Calculated properties

Crystal; Space group; System; expt.; Method; Calculated band-gap energy [eV]
orthorhombic SrAg2GaSn; Imm2, #44; -; -; r2SCAN+SOC; 0.00
V4Al3; I4/mmm; (100) surface, 7.8 Å film; -; DFT-HSE06; 0.00
Zr4Rh3Co; Pm; -; -; r2SCAN+rVV10; 0.00
rhombohedral MgLu2TiO6; R-3, #148; -; -; DFT-HSE06; 5.11
monoclinic CdAl4Sb4Se; Cm, #8; -; -; DFT-PBEsol; 0.72
YMn2GeSi; -; (100) film, about 8 Å thick, with Re for the outermost Mn; -; HSE03; 0.00
monoclinic TaNi5 (1 0 0) surface; C2/m, #12; 3.8 Å film; -; DFT-HSE06; 0.00
BaRh2Ga5; C2/m; -; -; DFT-HSE06; 0.00
InBr2; Pnna; -; -; DFT-HSE06; 3.49
tetragonal ruthenium sesquisilicide; -; -; band gap 0.44 eV (tetragonal, high-temperature phase, above 1200 K, high-temperature resistivity); PBEsol+DMFT; 0.36
Ag2GeSbS4; Pmn21; (010) surface, 12.0 Å film; -; HISS; 0.00
monoclinic YWN3 (0 1 0) surface; C2/m, #12; 3.6 Å film; -; HSE12s; 1.84
orthorhombic LiAgCuPS4; Aem2, #39; -; -; DFT-HSE06; 3.01
cubic HfPdCuGa (1 1 0) surface; F-43m, #216; 6.6 Å film; -; DFT-r2SCAN; 0.00
cubic rubidium hexafluorosilicate (1 1 0) surface; Fm-3m, #225; 11.9 Å film; -; optB88-vdW; 6.93
InGa5Al2P2As6; Fmm2; -; -; DFT-PBEsol; 0.75
InBiS2; -; (100)-oriented film, about 12 Å thick (on the ordered crystal's own axes), with Se for the outermost S; -; DFT-HSE06; 0.00
cubic ScAg5; F-43m, #216; -; -; DFT-PBEsol; 0.00
K2CdGeSe4; I-4; (100) surface, 7.5 Å film; -; DFT-PBEsol; 1.43
trigonal La3GeS2 (11-20) surface; P-3m1, #164; 10.6 Å film; -; r2SCAN+SOC; 0.00
chalcopyrite BeGeN2 (1 1 0) surface; -; 5.9 Å film; bulk BeGeN2 (Pmc21): band gap 4.9 eV (powder, diffuse reflectance); DFT-HSE06; 3.44
Pd2Al; Pnma; (001) surface, 15.6 Å film; -; DFT-HSE06; 0.00
tetragonal Hf4TiC5 (1 0 0) surface; I4/m, #87; 14.4 Å film; -; DFT-r2SCAN; 0.00
tetragonal LaFeCN; P4/nmm, #129; -; -; rMS-RPBEl; 0.00